DFT (PBE) gives elpasolite Cs2LiLaCl6 (at 1 GPa) a static relative permittivity of 10.7. DFT (PBE) gives TiPtSi in F-43m (+0.5% uniaxial strain along [001]) a static relative permittivity of 23.5. DFT (PBEsol) gives CdZn3S3Se in P3m1 (remark: doubtful) a static relative permittivity of 9.6. DFT (PBEsol) gives anatase-type SnO2 (-2% uniaxial strain along [110]) a static relative permittivity of 9.5. In experiments on unstrained SnO2 (P42/mnm), the static permittivity is 9 (ceramic). DFT (LDA) gives wurtzite ZnO in P63mc (remark: doubtful) a static relative permittivity of 9.7. In the lab, it shows a static permittivity of 9 (300 K, bulk). DFT (PBE) gives SnSiC2 in P63mc a static relative permittivity of 12.2. PBE+D3(BJ) predicts that WMoS2Se2 in P-6m2 (-3% biaxial strain in the (0001) plane) has a static relative permittivity of 13.5. DFT (PBE) predicts that Na2HgO2 in I4/mmm has a static relative permittivity of 7.2. PBE+D3(BJ) predicts that Ga2SeS in P-3m1 (remark: doubtful) has a static relative permittivity of 9.5. DFT (PBE) gives Cs2FI in R-3m a static relative permittivity of 11.2. DFT (PBEsol) gives Mg5ZnO6 in C2/m a static relative permittivity of 11.8. DFT (PBEsol) gives ordered In0.5Al0.5N in R3m (remark: doubtful) a static relative permittivity of 11.2. DFT (r2SCAN) gives ordered MgS0.5Se0.5 in R3m a static relative permittivity of 6.5. DFT (LDA) gives BaCuSF in P4/nmm (on the lattice of BaCuSeF) a static relative permittivity of 17.0. r2SCAN+D3(BJ)-ATM gives Al3P2As in P3m1 a static relative permittivity of 9.7. DFT (PBEsol) gives Al5P3As2 in I-4m2 (-2.25% biaxial strain in the (110) plane) (remark: doubtful) a static relative permittivity of 10.8. DFT (PBEsol) predicts that cubic perovskite CsHgF3 in Pm-3m has a static relative permittivity of 16.0. DFT (PBEsol) predicts that ScInAl2O6 in R3 has a static relative permittivity of 14.4. DFT (PBEsol) predicts that zinc-blende MgSe in F-43m has a static relative permittivity of 7.2. DFT (PBE) predicts that RbH in Fm-3m (on the lattice of KH) has a static relative permittivity of 6.8. DFT (PBE) predicts that Al3BP4 in P-43m has a static relative permittivity of 11.1. DFT (PBEsol) predicts that Sr2TiSnO6 in Fm-3m has a static relative permittivity of 49.2. DFT (LDA) gives matlockite-type YOCl (+3.38% shear strain between [001] and [100]) a static relative permittivity of 15.0. DFT (PBEsol) predicts that ferroelectric LiNbO3 (-1% biaxial strain in the (10-10) plane) has a static relative permittivity of 38.7. As measured, unstrained LiNbO3 (R3c) has a static permittivity of 28 (single crystal, along polar axis). DFT (PBE) gives fluorite CdF2 in Fm-3m (+2.4% biaxial strain in the (111) plane, other dimensions held) a static relative permittivity of 11.3. In experiments on unstrained CdF2 (cubic fluorite, Fm-3m), the static permittivity is 8 (radio-frequency impedance). DFT (PBEsol) gives cubic BaZrO3 in Pm-3m (remark: doubtful) a static relative permittivity of 58.3. In the lab, it shows a static permittivity of 43 (perovskite, 298 K). DFT (PBEsol) gives Na2MoO4 in Fd-3m (-1% uniaxial strain along [001]) a static relative permittivity of 6.4. In experiments on unstrained Na2MoO4 (Fd-3m), the static permittivity is 4.1 (ceramic, microwave, 13.394 GHz). PBE+D3(BJ) gives Se in P3_121 (+2% biaxial strain in the (0001) plane) (remark: doubtful) a static relative permittivity of 21.4. As measured, unstrained Se (trigonal, P3121) has a static permittivity of 8.5. DFT (PBEsol) predicts that Si3N4 in Fd-3m (on the lattice of Ge3N4) has a static relative permittivity of 17.6. Measurements on unstrained Si3N4 (amorphous) find a static permittivity of 7.5. DFT (PBEsol) gives LaYO3 in P3m1 a static relative permittivity of 21.7. Experimentally, LaYO3 (Pnma) has a static permittivity of 29 (film, La2O3 and Y2O3 combined 1:1). PBE+D3(BJ) predicts that PbSnBr6 in R3 has a static relative permittivity of 10.0. DFT (PBEsol) gives MgCdSSe in P3m1 (+2.4% uniaxial strain along [11-20]) a static relative permittivity of 8.5.